alpha-NbPd3, -2.4% biaxial strain in the (001) plane by r²SCAN => optical reflectivity at a wavelength of 589 nm 54.11 %, n(589 nm) 4.724, Im(ñ) at 589 nm 2.900, n(193 nm) 0.931, Im(ñ) at 193 nm 2.331
tetragonal Mn3CoGa4 in P4/mmm, +1% biaxial strain in the (110) plane by GGA-PBEsol => cell volume per atom 12.7 Å^3/atom
ScZr2Rh4Zn in R-3m by rMS-RPBEl (remark: doubtful: it includes the strain energy of another functional's geometry) => formation energy per atom -0.84 eV/atom
tetragonal ordered Cd0.25Hg0.25Zn0.5S in I-42m, -2% uniaxial strain along [001] by Stillinger-Weber (force field) => cell volume per atom 22.1 Å^3/atom
C12H4F4Cl2Se2 in P-1 by rVV10 (remark: doubtful: the cell isn't fully relaxed) => cell volume per atom 13.3 Å^3/atom
orthorhombic PbSnS2 in Amm2, -1% biaxial strain in the (001) plane by LDA (remark: doubtful: the k-points may have missed a band edge, or a crossing of bands) => calculated minimum vertical band gap 0.760 eV
Li4Zn3 in R-3m, started as C2/m by GGA-PBEsol => formation energy per atom -0.16 eV/atom
trigonal NbTaInC in P-3m1 by r²SCAN => cell volume per atom 15.7 Å^3/atom
orthorhombic CaAuAl in Pnma by r²SCAN => lattice constant a 7.300 angstrom, cell length b 4.505 angstrom, length of lattice vector c 7.760 angstrom, density 6.873 g/cc, ⟨d_NN⟩ 2.785 angstrom; vs experiment: a = 7.282, b = 4.503, c = 7.789 Å (X-ray diffraction, on the paper's own axes)
SrCoCuGe2 in I-4m2, on the lattice of SrPdCuGe2 by vdW-DF-cx => calculated band gap 0.00 eV
orthorhombic BaPbHf2O6 in Pmm2, +6.75% shear strain between [001] and [010] by LDA => calculated band gap 3.46 eV
Sc3As2Se in P-3m1 by MS-B86bl => density of electronic states g(E) within roughly 0.2 eV on either side of the Fermi level 0.277 states/eV per atom
trigonal Pb5CdSeTe5 in P3m1, on the lattice of Pb5ZnSeTe5 by TPSSh => calculated minimum vertical band gap 1.427 eV
NiCu4Al2 in I4mm by MACE-MPA-0 (machine-learned potential) (remark: without LO-TO splitting) => highest-frequency Γ mode without LO–TO splitting 332 1/cm
tetragonal Fe5GaIn2 in P4/mmm, at 20 GPa by GGA-PBEsol (remark: doubtful: it relaxed to a cell whose proportions differ from the given one's by over 8%) => magnetic moment 0.93 μB/atom
monoclinic C5H5FIN in P2_1/m by PET-MAD-S 1.6+D3(BJ) (machine-learned potential) (remark: doubtful: it relaxed to a cell whose proportions differ from the given one's by over 8%) => modulus of rigidity (Hill average) 2.69 GPa, Young's modulus E in the Hill approximation 7.37 GPa, polycrystalline Poisson's ratio ν (Hill average) 0.372
orthorhombic Ge4SiC3 in Pmm2, at 8 GPa by r2SCAN+rVV10 => lattice constant a 3.352 angstrom, cell length b 5.886 angstrom, length of lattice vector c 5.883 angstrom, density 5.073 g/cc, ⟨d_NN⟩ 1.898 angstrom, smallest first-neighbour distance of silicon 1.919 angstrom
tetragonal La3GdIn4 in P4/mmm by PET-OMat-S (machine-learned potential) => incompressibility 48 GPa
tetragonal double perovskite Sr2ZnWO6 by GGA-PBEsol => median energy of optical transitions 7.257 eV
orthorhombic CH4N2Se in Pmc2_1, +5.4% shear strain between [100] and [001] by LDA => CBM effective mass 1.62 mₑ
TiMnIrNi in P42/mmc, on the lattice of TiMnIrRu by HSE06 => magnetic moment 1.50 μB/atom
monoclinic Cd4Pd6SnPb in C2/m by SOGGA11 => density of electronic states g(E) within roughly 0.4 eV on either side of the Fermi level 0.388 states/eV per atom
rhombohedral Au3TaS3Te in R3m by r²SCAN => calculated band gap 0.90 eV
TlInF6 in R-3 by r²SCAN (remark: doubtful: two programs disagree under PBEsol) => polycrystalline Poisson's ratio ν (Hill average) 0.230, longitudinal wave velocity of the polycrystalline aggregate 2.893 km/s